## Ba2ZrTiO6 (P4mm)
DFT-HSE06 results
computed band gap: 3.86 eV
measured: Ba2ZrTiO6 (alloy, Pm-3m): band gap 3.3 eV (diffuse reflectance)

## Zr2Si3C3Sn2 (P3m1), at 2 GPa
r²SCAN+rVV10 results
computed band gap: 0.00 eV